Simulation summary

Y2O2(CN2) (P63/mmc) was studied in r2SCAN, where its net moment equals 0.0 μB/atom.
Within r2SCAN, rhombohedral BiScO3 (bismuth scandate) (R3c) is found to have an energy of formation of -2.5 eV/atom.
ZnThN2 (P63/mmc) was studied in HSE06, where its calculated band gap equals 2.7 eV.
Within r²SCAN, of the electrons alone, at long wavelengths, dolomite-type B2O6SnSr (R-3) is found to have a refractive index of 1.736 and a birefringence of 0.118.
orthorhombic BaLaO9RbTi3 (Pmn21) was studied in r2SCAN, where its net moment equals 0.0 μB/atom.
Mo5SiB2 (I4/mcm) was studied in r2SCAN, where its net moment equals 0.0 μB/atom.
tetragonal lanthanum rhodium phosphide LaRhP (I41md) was studied in PBEsol with the coupling to phonons, where its Sommerfeld coefficient γ equals 6.02 mJ/(mol K²).
Within r²SCAN, from the Fermi surface, tetragonal intermetallic Mg5Ga3 (I4/mcm) is found to have a mean plasma frequency of 5.32 eV.
Within r²SCAN+D4, monoclinic BiBrI2 (C2/m) is found to have a density-of-states mass of the electrons of 1.04 mₑ, an electrons' least distance to the next band, among the states near their edge of 0.50 eV, an electron mass in the lightest direction of 0.17 mₑ, an electron mass in the heaviest direction of 2.83 mₑ, an electrons' distance to the next band at their edge of 0.65 eV and a density-of-states mass of the holes of 3.39 mₑ.
hexagonal intermetallic CaPtCd (P-62m) was studied in PBEsol, where its phonon-limited resistivity at 300 K along the best direction equals 9.71 μΩ cm, its ratio of the highest to the lowest resistivity by direction equals 1.35, its phonon-limited resistivity at 77 K by Ziman's formula equals 2.08 μΩ cm, its rise of the phonon-limited resistivity with temperature at 300 K equals 0.348 % per K, its Drude lifetime of the electrons at 300 K equals 23.2 fs and its plasma energy in PBEsol equals 4.45 eV.
Within rev-vdW-DF2, hexagonal NbCl3 (niobium trichloride) (P-62m) is found to have a net moment of 0.0 μB/atom.
Within r²SCAN, of the electrons alone, at long wavelengths, tetragonal cesium niobium oxide Cs3NbO4 (I-42m) is found to have a refractive index of 1.678 and a birefringence of 0.003.
Within r2SCAN, orthorhombic strontium gold silicide Sr2AuSi3 (Fmmm) is found to have a density of 5.36 g/cm³, an energy above competing phases of -79 meV/atom, a cohesive energy of 4.19 eV/atom and a states at Fermi level of 0.11 per eV per atom.
YVO4 (I41/amd) was studied in r²SCAN+rVV10, where its calculated band gap equals 3.3 eV. Experimentally, it has a band gap of 3.8 eV (zircon, single crystal, optical absorption and reflectance).
Within HSE06, Zn(IO3)(NO3) (P3) is found to have a calculated band gap of 4.4 eV.
Within r2SCAN, cubic intermetallic BaCa3Pt (Pm-3m) is found to have an energy of formation of -0.5 eV/atom.
Be10P2Se7 (P3m1) was studied in r2SCAN, where its electronic permittivity by r2SCAN equals 6.25.
cubic intermetallic Li7Pd4Ga5 (P-43m) was studied in r²SCAN, from the optical spectrum, where its plasma energy of the free electrons equals 6.37 eV.
tetragonal sodium manganese antimonide NaMnSb (P4/nmm) (start: r²SCAN) was studied in spin-polarised G0W0 from r²SCAN (with PBE+U's spin-orbit coupling added), where its band gap by G0W0 from r2SCAN with spin-orbit coupling equals 1.17 eV, its splitting of the conduction edge between the spins by G0W0 from r2SCAN with spin-orbit coupling equals 0.00 eV and its margin from the conduction edge up to the lowest empty d level by G0W0 from r2SCAN with spin-orbit coupling equals 0.00 eV.
Within r2SCAN, hexagonal B2BaC6 (P6/mmm) is found to have a volume of 14 Å³/atom.
tetragonal lutetium beryllium fluoride LuBeF5 (P4/n) was studied in r2SCAN, where its density equals 4.88 g/cm³, its energy above competing phases equals 44 meV/atom and its cohesive energy equals 5.76 eV/atom.
cubic intermetallic CrOs2Be (Fm-3m) was studied in r2SCAN, where its volume equals 12 Å³/atom.
hexagonal intermetallic CaCu5 (P6/mmm) was studied in r2SCAN, where its width of the hyperbolic range of photon energy equals 0.00 eV, its chroma C* equals 6, its lightness L* equals 84, its redness a* equals -1, its yellowness b* equals 6 and its least plasma energy over polarisations equals 5.53 eV.
Within r2SCAN, tetragonal potassium zinc oxide K2ZnO2 (I4/mmm) is found to have a density of 2.92 g/cm³, an energy above competing phases of 33 meV/atom and a cohesive energy of 3.22 eV/atom. In the lab, K2ZnO2 (Ibam) shows a density of 3.45 g/cm³ (single crystal, X-ray density).